Computed values

[r2SCAN] strontium carbonate (Imm2, #44) (remark: without LO-TO splitting): ω_max(Γ) = 1457 cm-1; vs expt.: SrCO3 (Pnma): highest zone-centre phonon = 1546 cm⁻¹ (298 K, Raman spectroscopy)
[LDA] cesium hexachlorozirconate (P-3m1, #164): E_f = -2.4 eV atom⁻¹; vs expt.: Cs2ZrCl6 (Fm-3m): formation enthalpy = -1992 kJ/mol (298 K)
[r2SCAN] InGa2AlP2As2 (Cm): lowest zone-centre optic mode frequency (negative when imaginary) = 57.55 cm-1
[r2SCAN] K2OsZnC6N6 (Fm-3m, #225): volumetric mass density = 2.734 g/cm³, mean distance to the closest neighbouring atom = 1.610 Å, unit-cell edge length a = 10.60 Å, mean distance between the potassium site and the 24 closest atoms = 3.793 Å
[r2SCAN] Zr5Zn (P-62m, #189), applied [1-100]–[11-20] shear of +1.5%: electronic density of states near the Fermi level (within about 0.2 eV) = 0.848 states/eV per atom, ΔE vs. the undeformed cell = 0.729 meV atom⁻¹, tangential stress = 0.707 GPa
[LDA] NbCo5 (Cmmm, #65): magnetic moment = 0.7 μB/atom
[HSE06] Pb2MgSnTe4 (R3m, #160), ε_biax = +2% in the (11-20) plane: lowest zone-centre optic mode frequency (negative when imaginary) = 30.75 cm-1
[HSE06] NbIr3 (Pm-3m, #221), +3% strain applied along the [111] axis: lowest zone-centre optic mode frequency (negative when imaginary) = 114.6 cm-1